Formula; Symmetry; Functional; Remark; Energy of formation [eV/atom]; experimental value
Cs2Sb; Pnma; PBE; it relaxed far from the starting structure; -0.41; -
wurtzite-stannite CdGeLi2S4; -; MS2; -; -0.95; -
Th3P4-type La3S4; -; LDA; -; -2.29; formation enthalpy -401 kcal/mol (298 K)
SrB6; Pm-3m; r2SCAN+D4; -; -0.53; formation enthalpy -50.4 kcal/mol (298 K)
inverse Heusler CoFe2Si; -; revTPSS; -; -0.45; -
L12 AuCu3; Pm-3m; vdW-DF-cx; -; -0.05; formation enthalpy -29 kJ/mol, or -0.074 eV/atom (320 K)
Ba2BiInS5; Cmc21; r2SCAN; -; -1.49; -
EuKPSe4; P21/m; BLYP; -; -1.00; -